## M-YTaO4 [C2/c], neutral tantalum vacancy, periodic cell with 24 atoms
DFT (r2SCAN) results
calculated max. energy gap near E_F: 3.068 eV
calculated HOMO-LUMO gap: 0.107 eV
observed: undoped YTaO4 (C2/c): band gap 5.0 eV (transmittance)

## tungsten molybdenum sulfide (WMo3S8) [Pmm2], neutral tungsten-on-molybdenum antisite defect (site 3 of 3), periodic cell with 24 atoms
PBE0@PBE results
calculated max. energy gap near E_F: 1.958 eV
calculated HOMO-LUMO gap: 1.958 eV

## indium gallium aluminum nitride (In2Ga3AlN6) [P3m1]
DFT-PBE results
calculated max. energy gap near E_F: 0.487 eV
calculated HOMO-LUMO gap: 0.487 eV

## Ge3Si [R-3m], neutral lithium interstitial, periodic cell with 32 atoms
DFT-PBEsol results
calculated max. energy gap near E_F: 0.225 eV
calculated HOMO-LUMO gap: 0.000 eV